sodium lithium hydride (NaLi2H3) (P-3m1, No. 164), +2% uniaxial strain along [11-20] by DFT-PBEsol (remark: without LO-TO splitting) → highest phonon wavenumber at q = 0 (without LO–TO splitting) 989 1/cm
indium nitride (InN) (F-43m, No. 216) by PET-MAD-S 1.6 (machine-learned potential) (remark: without LO-TO splitting) → highest phonon wavenumber at q = 0 (without LO–TO splitting) 458 1/cm; vs experiment: InN (F-43m): highest zone-centre phonon 457 cm⁻¹ (film, Raman scattering)
CdZn2STe2 (Cm, No. 8) by MACE-MPA-0 (machine-learned potential) (remark: without LO-TO splitting) → highest phonon wavenumber at q = 0 (without LO–TO splitting) 260 1/cm
titanium tin selenide (TiSnSe4) (P3m1, No. 156), +2.25% uniaxial strain along [0001] by r²SCAN+rVV10 (remark: without LO-TO splitting) → highest phonon wavenumber at q = 0 (without LO–TO splitting) 280 1/cm
GaAlAsSb (P3m1, No. 156), +2% biaxial strain in the (0001) plane, other dimensions held by PET-OMAD-S (machine-learned potential) (remark: without LO-TO splitting) → highest phonon wavenumber at q = 0 (without LO–TO splitting) 302 1/cm
InBSbAs (P3m1, No. 156) by DFT-PBEsol (remark: without LO-TO splitting) → highest phonon wavenumber at q = 0 (without LO–TO splitting) 700 1/cm
Na2PdC2 (P-3m1), -1.2% biaxial strain in the (0001) plane by DFT-PBEsol (remark: without LO-TO splitting) → highest phonon wavenumber at q = 0 (without LO–TO splitting) 1847 1/cm; vs experiment: unstrained Na2PdC2 (P-3m1): highest zone-centre phonon 1862 cm⁻¹ (powder, Raman)
purple plague (AuAl2) (Fm-3m, No. 225), +0.5% uniaxial strain along [111] by EAM (force field) (remark: without LO-TO splitting) → highest phonon wavenumber at q = 0 (without LO–TO splitting) 196 1/cm
Al2AsSb (P3m1, No. 156) by DFT-PBE (remark: without LO-TO splitting) → highest phonon wavenumber at q = 0 (without LO–TO splitting) 345 1/cm
tungsten molybdenum silicide (W2MoSi6) (C222, No. 21), +2% biaxial strain in the (001) plane, other dimensions held by PET-OMat-S (machine-learned potential) (remark: without LO-TO splitting) → highest phonon wavenumber at q = 0 (without LO–TO splitting) 397 1/cm
SnGe2Si3N8 (Pm, No. 6), +2% uniaxial strain along [001], other dimensions held by DFT-PBE (remark: without LO-TO splitting) → highest phonon wavenumber at q = 0 (without LO–TO splitting) 996 1/cm
zirconium tin oxide (ZrSnO4) (Cmmm, No. 65), -1% biaxial strain in the (010) plane by MACE-MPA-0 (machine-learned potential) (remark: without LO-TO splitting) → highest phonon wavenumber at q = 0 (without LO–TO splitting) 728 1/cm
chalcopyrite AgAlTe2, +2.25% biaxial strain in the (001) plane, other dimensions held by DFT-PBE (remark: without LO-TO splitting) → highest phonon wavenumber at q = 0 (without LO–TO splitting) 286 1/cm
cubic perovskite BaMoO3 (Pm-3m) by DFT-r2SCAN (remark: without LO-TO splitting) → highest phonon wavenumber at q = 0 (without LO–TO splitting) 531 1/cm
scandium aluminum nitride (ScAl5N6) (P3m1, No. 156) by PET-OMat-S (machine-learned potential) (remark: without LO-TO splitting) → highest phonon wavenumber at q = 0 (without LO–TO splitting) 822 1/cm
Nb3AsP2 (Cm, No. 8), Cm order with 42% unlike pairs by PET-OMAD-S (machine-learned potential) (remark: without LO-TO splitting) → highest phonon wavenumber at q = 0 (without LO–TO splitting) 391 1/cm
Sb2Te3 (R-3m, No. 166), +1.5% biaxial strain in the (0001) plane by DFT (LDA) (remark: without LO-TO splitting) → highest phonon wavenumber at q = 0 (without LO–TO splitting) 161 1/cm; vs experiment: unstrained Sb2Te3 (rhombohedral, R-3m): highest zone-centre phonon 165 cm⁻¹ (Raman spectroscopy)
zirconium silver zinc carbide (ZrAgZnC2) (I-4m2, No. 119) by DFT-PBE (remark: without LO-TO splitting) → highest phonon wavenumber at q = 0 (without LO–TO splitting) 605 1/cm
indium gallium sulfide (InGaS2), freestanding sheet, on the lattice of InGaSe2 by PET-OMAD-S+D3(BJ) (machine-learned potential) (remark: without LO-TO splitting) → highest phonon wavenumber at q = 0 (without LO–TO splitting) 300 1/cm
LiBiGe2P4 (I-4) by PET-OMat-S (machine-learned potential) (remark: without LO-TO splitting) → highest phonon wavenumber at q = 0 (without LO–TO splitting) 367 1/cm
titanium tantalum vanadium carbide (Ti6TaVC4) (Cm, No. 8) by SevenNet-0 (machine-learned potential) (remark: without LO-TO splitting) → highest phonon wavenumber at q = 0 (without LO–TO splitting) 643 1/cm
aluminum indium nitride (Al5InN6) (P31m, No. 157), +1.5% biaxial strain in the (0001) plane by DFT-PBE (remark: without LO-TO splitting) → highest phonon wavenumber at q = 0 (without LO–TO splitting) 719 1/cm
HfNbO4 (I41/amd) by SevenNet-0 (machine-learned potential) (remark: without LO-TO splitting) → highest phonon wavenumber at q = 0 (without LO–TO splitting) 591 1/cm
mercury oxide (HgO) (F-43m, No. 216) by DFT-PBE (remark: doubtful; without LO-TO splitting) → highest phonon wavenumber at q = 0 (without LO–TO splitting) 163 1/cm
A15 V3As (Pm-3n) by DFT-PBE (remark: without LO-TO splitting) → highest phonon wavenumber at q = 0 (without LO–TO splitting) 287 1/cm
hcp Ag (P6_3/mmc, No. 194), -1% uniaxial strain along [0001] by EAM (force field) (remark: without LO-TO splitting) → highest phonon wavenumber at q = 0 (without LO–TO splitting) 172 1/cm
4H-SiC, -2% uniaxial strain along [11-20] by DFT-PBEsol (remark: without LO-TO splitting) → highest phonon wavenumber at q = 0 (without LO–TO splitting) 917 1/cm; vs experiment: unstrained SiC (3-layer polytype, F-43m): highest zone-centre phonon 795 cm⁻¹ (Raman)
indium gallium arsenide (In2Ga3As5) (I-4m2, No. 119), +0.75% uniaxial strain along [110] by MACE-MPA-0 (machine-learned potential) (remark: without LO-TO splitting) → highest phonon wavenumber at q = 0 (without LO–TO splitting) 243 1/cm; vs experiment: unstrained In0.4Ga0.6As (alloy, F-43m): highest zone-centre phonon 260 cm⁻¹ (far-infrared reflectivity)
scandium gallium aluminum nitride (ScGa2AlN4) (P-42m, No. 111) by DFT-r2SCAN (remark: without LO-TO splitting) → highest phonon wavenumber at q = 0 (without LO–TO splitting) 710 1/cm
Sr2TiSnO6 (Fm-3m) by DFT-PBEsol (remark: without LO-TO splitting) → highest phonon wavenumber at q = 0 (without LO–TO splitting) 821 1/cm
alpha-LiAlO2, -1% biaxial strain in the (0001) plane by PBE+D3(BJ) (remark: without LO-TO splitting) → highest phonon wavenumber at q = 0 (without LO–TO splitting) 732 1/cm
InGa3TeSe3 (P3m1, No. 156) by PBE+D3(BJ) (remark: without LO-TO splitting) → highest phonon wavenumber at q = 0 (without LO–TO splitting) 289 1/cm